DFT results

Crystal; Symmetry; System; Functional; Volume [Å³/atom]; lab value
Cd5Al2; I4/mmm; at 2.5 GPa; DFT (r2SCAN); 20.4; -
hexagonal BaIrO3; P63/mmc, hexagonal; -; r2SCAN+rVV10; 14.4; BaIrO3 (Pm-3m): volume 13.79 Å³/atom (diffraction)
C3Cl3N3; C2/c; at 8 GPa; rVV10; 13.1; C3Cl3N3 (Pmmn) at ambient pressure: volume 21.63 Å³/atom (diffraction)
tetragonal Y2Mn3CoSi4; P-4m2, tetragonal; -; DFT (r2SCAN); 15.6; -